Simulation summary

CaS2C2O6F6 (R-3), sheet, 2 layers by HSEsol => calculated direct band gap 8.588 eV
Ba2CdB2O6(1 0 0) (No. 12), t_film = 12.7 Å by HSE => calculated direct band gap 4.089 eV
Cs2MoO2S2 (C2/c) by LDA (remark: doubtful: it relaxed to a cell whose proportions differ from the given one's by over 8%) => calculated direct band gap 2.200 eV
MgPbSnSe3(11-20) (No. 156), t_film = 8.3 Å by HISS => calculated direct band gap 2.327 eV
CsNaPo(1 0 0) (No. 129), t_film = 8.0 Å by TASK => calculated direct band gap 3.229 eV
CsCaBr3 (Cmcm), (110) surface, 12.4 Å film by r2SCAN+D3(BJ) => calculated direct band gap 4.898 eV
perovskite YGaO3(0 0 1), t_film = 10.5 Å by GAM => calculated direct band gap 2.791 eV
SrCa5O6 (No. 12) by r²SCAN => calculated direct band gap 4.353 eV
BeSnSb2 (No. 122) by HSE => calculated direct band gap 0.820 eV
TeO3(10-10) (No. 167), t_film = 7.2 Å by GGA-PBEsol => calculated direct band gap 0.896 eV
Al5PAsSb3 (Imm2), (010) surface, 8.4 Å film by HSE => calculated direct band gap 1.464 eV
ZrTeHI (R3m), sheet, 2 layers by HSE06+D3(BJ) => calculated direct band gap 1.301 eV, hole eff. mass (directional harmonic avg.) 0.612 mₑ
AgBiF4 (P4/mmm) by LAK => calculated direct band gap 2.531 eV
CaTi2WO8(1 1 0) (No. 12), t_film = 14.1 Å by HSE => calculated direct band gap 3.775 eV
AgCuAl2Se4 (I-42m), (100) surface, 14.0 Å film by HISS+SOC => calculated direct band gap 1.780 eV
GaAl4N5 (No. 82) by HSE => calculated direct band gap 4.974 eV
KAuCdS2 (P2/c), (010) surface, 16.0 Å film by HISS => calculated direct band gap 3.585 eV
AgCdInSe3 (Cm), (010) surface, 10.7 Å film by HSE12s => calculated direct band gap 1.907 eV
Zn2SnSiAs4 (No. 121) by HSE => calculated direct band gap 0.738 eV, hole eff. mass (directional harmonic avg.) 0.141 mₑ
Mg2BrI3 (Pm), sheet, 1 layer by LDA => calculated direct band gap 3.517 eV
Hf2SSe3 (No. 31), atomically thin sheet, 1L nanosheet by HISS => calculated direct band gap 1.771 eV, hole eff. mass (directional harmonic avg.) 0.211 mₑ; vs lab value: bulk Hf2SSe3 (alloy, P-3m1): band gap = 1.35 eV (300 K, optical absorption edge)
Y4AlCl5(0 1 0) (No. 12), t_film = 7.5 Å by AM05 (remark: doubtful: the gap is so narrow that the bands may be crossed or inverted) => calculated direct band gap 0.073 eV
Si2CGe (C2), (100) surface, 6.9 Å film by HSE => calculated direct band gap 1.297 eV
Pb5S2I6 (No. 12), atomically thin sheet, 3 ML by HSE12s => calculated direct band gap 2.481 eV, hole eff. mass (directional harmonic avg.) 1.019 mₑ; vs lab value: bulk Pb5S2I6 (C2/m): optical gap = 2.0 eV (approximate value, reflection spectra)